DFT results

Within r2SCAN, WC-type NbN (under biaxial strain of +0.5% in the (0001) plane) (remark: without LO-TO splitting) is found to have a highest-frequency Γ mode without LO–TO splitting of 529 cm^-1.
In the lab, unstrained AlP (zincblende, F-43m) shows a zone-centre TO phonon of 439.4 cm⁻¹ (single crystal). Within PBE+D3(BJ), AlP [F-43m] (at the lattice parameters of AlAs) (remark: without LO-TO splitting) is found to have a highest-frequency Γ mode without LO–TO splitting of 386 cm^-1.
Within PET-OMat-S (machine-learned potential), LaNiCoGe$_2$ [I-4m2] (remark: without LO-TO splitting) is found to have a highest-frequency Γ mode without LO–TO splitting of 246 cm^-1.
In experiments on unstrained TiO2 (rutile, P42/mnm), the highest zone-centre phonon is 826 cm⁻¹ (Raman). Within MACE-MPA-0 (machine-learned potential), rutile TiO$_2$ (-1% uniaxial strain parallel to [001]) (remark: without LO-TO splitting) is found to have a highest-frequency Γ mode without LO–TO splitting of 761 cm^-1.
Within SevenNet-0 (machine-learned potential), ordered In$_{0.2}$Al$_{0.8}$N [R3m] (remark: without LO-TO splitting) is found to have a highest-frequency Γ mode without LO–TO splitting of 783 cm^-1.
SnSi$_5$ [P3m1] (under biaxial strain of -1.2% in the (0001) plane) was studied in GFN1-xTB (tight binding) (remark: without LO-TO splitting), where its highest-frequency Γ mode without LO–TO splitting equals 472 cm^-1.
Within MACE-MPA-0 (machine-learned potential), TaNbSe$_5$ [Cm] (remark: doubtful: it relaxed to a cell whose proportions differ from the given one's by over 8%; without LO-TO splitting) is found to have a highest-frequency Γ mode without LO–TO splitting of 324 cm^-1.
Pb$_2$Si$_3$C$_5$ [P3m1] was studied in PET-OMat-S (machine-learned potential) (remark: without LO-TO splitting), where its highest-frequency Γ mode without LO–TO splitting equals 838 cm^-1.
ordered Cd$_{0.8}$Hg$_{0.2}$Se [I-4] was studied in MACE-MPA-0 (machine-learned potential) (remark: without LO-TO splitting), where its highest-frequency Γ mode without LO–TO splitting equals 164 cm^-1.
When BaTiO3 (P4mm) at ambient pressure is measured, the highest zone-centre phonon is 519 cm⁻¹ (polycrystal, Raman). tetragonal perovskite BaTiO$_3$ (at p = 4 GPa) was studied in PET-OMAD-S (machine-learned potential) (remark: without LO-TO splitting), where its highest-frequency Γ mode without LO–TO splitting equals 498 cm^-1.
In the lab, CuCl (F-43m) shows a highest zone-centre phonon of 166 cm⁻¹ (4.2 K, inelastic neutron scattering). zincblende CuCl [F-43m] was studied in PBEsol (remark: without LO-TO splitting), where its highest-frequency Γ mode without LO–TO splitting equals 167 cm^-1.
Within PET-MAD-S 1.6 (machine-learned potential), Sr$_3$Zr$_3$Sn$_2$C$_2$ [P-4m2] (remark: without LO-TO splitting) is found to have a highest-frequency Γ mode without LO–TO splitting of 618 cm^-1.
orthorhombic BiNiO$_3$ was studied in CHGNet 0.3.0 (machine-learned potential) (remark: without LO-TO splitting), where its highest-frequency Γ mode without LO–TO splitting equals 420 cm^-1.
In experiments on MgO (rocksalt, Fm-3m), the highest zone-centre phonon is 396 cm⁻¹ (single crystal, 300 K, infrared spectroscopic ellipsometry). MgO [F-43m] was studied in LDA (remark: without LO-TO splitting), where its highest-frequency Γ mode without LO–TO splitting equals 522 cm^-1.
Al$_2$NP [R3m] (sheared by +3.38% between the [0001] and [1-100] axes) was studied in MACE-MPA-0+D3(BJ) (machine-learned potential) (remark: without LO-TO splitting), where its highest-frequency Γ mode without LO–TO splitting equals 653 cm^-1.
Within PET-MAD-S 1.6 (machine-learned potential), Zn6SSe5 [P3m1] (remark: without LO-TO splitting) is found to have a highest-frequency Γ mode without LO–TO splitting of 315 cm^-1.
Within SevenNet-l3i5 (machine-learned potential), Ga$_2$CO [P-6m2] (remark: without LO-TO splitting) is found to have a highest-frequency Γ mode without LO–TO splitting of 512 cm^-1.
Within MACE-MPA-0 (machine-learned potential), 4H-GeC [P63mc] (remark: without LO-TO splitting) is found to have a highest-frequency Γ mode without LO–TO splitting of 688 cm^-1.
Measurements on NaInS2 (rhombohedral layered, R-3m) find a highest zone-centre phonon of 293 cm⁻¹ (film, 300 K, Raman). Within PBEsol, NaInS2 [Pna21] (remark: without LO-TO splitting) is found to have a highest-frequency Γ mode without LO–TO splitting of 340 cm^-1.
Within MACE-MPA-0 (machine-learned potential), Ga$_2$AlSb$_3$ [I-4m2] (remark: without LO-TO splitting) is found to have a highest-frequency Γ mode without LO–TO splitting of 289 cm^-1.
ordered Ge$_{0.5}$Si$_{0.5}$O$_2$ [Cmmm] (under biaxial strain of +1.5% in the (001) plane) was studied in PET-OMat-S (machine-learned potential) (remark: without LO-TO splitting), where its highest-frequency Γ mode without LO–TO splitting equals 813 cm^-1.
Experiment gives unstrained Mg2SiO4 (spinel, Fd-3m) a highest zone-centre phonon of 837 cm⁻¹ (powder, micro-Raman). Within MACE-MPA-0 (machine-learned potential), Mg$_2$SiO$_4$ [P-3m1] (-1% uniaxial strain parallel to [0001]) (remark: without LO-TO splitting) is found to have a highest-frequency Γ mode without LO–TO splitting of 930 cm^-1.
Within PET-OMat-S (machine-learned potential), NaLi$_2$CuMoSe$_4$ [P-42m] (remark: not the ground state; without LO-TO splitting) is found to have a highest-frequency Γ mode without LO–TO splitting of 344 cm^-1.
Within PBEsol, a 2D form of CaH$_2$O$_2$ (ε$_{biax}$ = -1.5% in plane) (remark: without LO-TO splitting) is found to have a highest-frequency Γ mode without LO–TO splitting of 3792 cm^-1.
ordered Hg$_{0.25}$Mg$_{0.75}$S$_{0.5}$Se$_{0.5}$ [P3m1] was studied in SevenNet-0 (machine-learned potential) (remark: without LO-TO splitting), where its highest-frequency Γ mode without LO–TO splitting equals 330 cm^-1.
half-Heusler ZrCoBi was studied in PBE (remark: without LO-TO splitting), where its highest-frequency Γ mode without LO–TO splitting equals 211 cm^-1.
ordered In$_{0.75}$Ga$_{0.25}$P [I-43m] was studied in PBE (remark: without LO-TO splitting), where its highest-frequency Γ mode without LO–TO splitting equals 296 cm^-1.
In the lab, ZnO (P63mc) shows a highest zone-centre phonon of 552 cm⁻¹ (the silent B1 mode, at 10 K, by inelastic neutron scattering, on a single crystal). ZnO was studied in MACE-MPA-0 (machine-learned potential) (remark: without LO-TO splitting), where its highest-frequency Γ mode without LO–TO splitting equals 504 cm^-1.
As measured, unstrained GaAs (F-43m) has a highest zone-centre phonon of 269 cm⁻¹ (far-infrared ellipsometry). zinc-blende GaAs [F-43m] (-2% biaxial strain in the (001) plane) was studied in PBE (remark: without LO-TO splitting), where its highest-frequency Γ mode without LO–TO splitting equals 265 cm^-1.
HgScPd2 [Fm-3m] was studied in SevenNet-l3i5 (machine-learned potential) (remark: without LO-TO splitting), where its highest-frequency Γ mode without LO–TO splitting equals 156 cm^-1.
Within r2SCAN, TiBiO$_3$ [Pm-3m] (remark: without LO-TO splitting) is found to have a highest-frequency Γ mode without LO–TO splitting of 527 cm^-1.
Experimentally, unstrained GaSb (zinc blende, F-43m) has a highest zone-centre phonon of 225.6 cm⁻¹ (Raman scattering). GaSb (+2% uniaxial strain parallel to [111]) was studied in PBE (remark: without LO-TO splitting), where its highest-frequency Γ mode without LO–TO splitting equals 210 cm^-1.